Computed values

Compound & Symmetry & System & Theory & Remark & Result & measured \\
\hline
tetragonal AgTl4AlSe8 & No. 111 & - & HSE06 hybrid DFT & - & theoretical bandgap energy 0.71 eV & - \\
Cd4SeTe3 & Pmm2 & - & HSE06 hybrid DFT & - & theoretical bandgap energy 1.35 eV & - \\
tetragonal LaLuCu2O2Se2 & No. 99 & +2% (100) biaxial strain & DFT (PBEsol) & doubtful & direction-averaged optical dielectric constant 8.628; long-wavelength refractive index n∞ averaged over polarisation directions 2.937 & - \\
tetragonal MgGe2S2Se & No. 139 & - & DFT (PBEsol) & - & formation energy from the elements -0.60 eV per atom & - \\
trigonal In3Al3PSb5 & No. 156 & - & DFT-LDA & - & formation energy from the elements -0.13 eV per atom & - \\
zinc-blende GaSb & F-43m & +0.75% shear strain between [110] and [001] & HSE06 hybrid DFT & - & theoretical smallest direct gap 0.740 eV & unstrained GaSb (F-43m): band gap 0.67 eV \\
monoclinic GaAl3As2PSb & No. 8 & - & GFN1-xTB (tight binding) & - & average volume per atom 22.9 Å³/atom & - \\
KNi2Se2 & I4/mmm & - & DFT (PBEsol) & - & electronic density of states near the Fermi level (within about 0.2 eV) 1.084 states/eV per atom; free-carrier plasma energy averaged over all directions 3.324 eV; ωp (basal plane) 3.693 eV; c-axis unscreened plasma energy 2.423 eV; bulk resistivity × MFP, directional mean 13.07 10⁻¹⁶ Ω m²; product of resistivity and electron mean free path in the ab plane 10.27 10⁻¹⁶ Ω m² & - \\